Simulation summary

compound  symmetry  system  method  remark  result  lab value
NaS  #216  -  r2SCAN  doubtful: it includes the strain energy of another functional's geometry  energy per atom referenced to the P6̄2m structure 853.4 meV atom⁻¹  -
Ge₈STe₇  #47  -  PET-OMAD-S (machine-learned potential)  -  volume 25 Å³/atom  -
1T-HfSe2  P-3m1  -  PBE+D3(BJ)  -  crystal density 7.691 g/cm³; average nearest-neighbor distance 2.666 Å; a-axis lattice constant 3.713 Å; c-axis lattice parameter 6.083 Å; average of the 3 shortest interatomic distances from the Se site 2.666 Å  density 7.46 g/cm³, a = 3.742, c = 6.16 Å
B2Te5  I4/m  -  r2SCAN+rVV10  -  calculated direct band gap 1.223 eV  -
ZnFeSe₂  #115  -2% uniaxial strain parallel to [001]  rev-vdW-DF2  -  mean lateral strain ε_lat 0.427 %  -
AgYSTe  #160  -  SCAN  -  electron band mass 0.98 m0  -
2H-CuAlO2  P63/mmc  -  PBEsol  -  lowest ω_opt(Γ) (< 0 if imaginary) 72.47 cm^-1; average electronic part of the relative permittivity 5.653; long-wavelength refractive index n_∞ averaged over polarisation directions 2.378; optical birefringence (extraordinary minus ordinary) -0.348  CuAlO2 (R-3m): electronic permittivity 5.1 (single crystal, in the basal plane, fit to refractive-index dispersion from interference fringes)
HgZnS2  P3m1  -  Stillinger-Weber (force field)  -  volume 22 Å³/atom  -
Sb₂Te₃  #166  4 GPa  r2SCAN+D3(BJ)  -  volume 30 Å³/atom  Sb2Te3 (R-3m) at ambient pressure: volume 31.24 Å³/atom (diffraction)
Ga4In2N3Sb3  Cm  -  rSCAN  doubtful: it includes the strain energy of another functional's geometry  formation energy per atom 0.0 eV per atom  -
tetragonal rutile VO₂  -  -  PBEsol  -  density of states N(E) averaged over approximately E_F ± 0.2 eV 0.502 states/eV per atom; spin polarisation of the electronic states near the Fermi level 82.16 %; maximum site-projected spin moment 0.794 μB  -
In₂SeS  -  nanosheet, in-plane strain: +2%, biaxial  PBE  -  calculated direct band gap 1.331 eV  -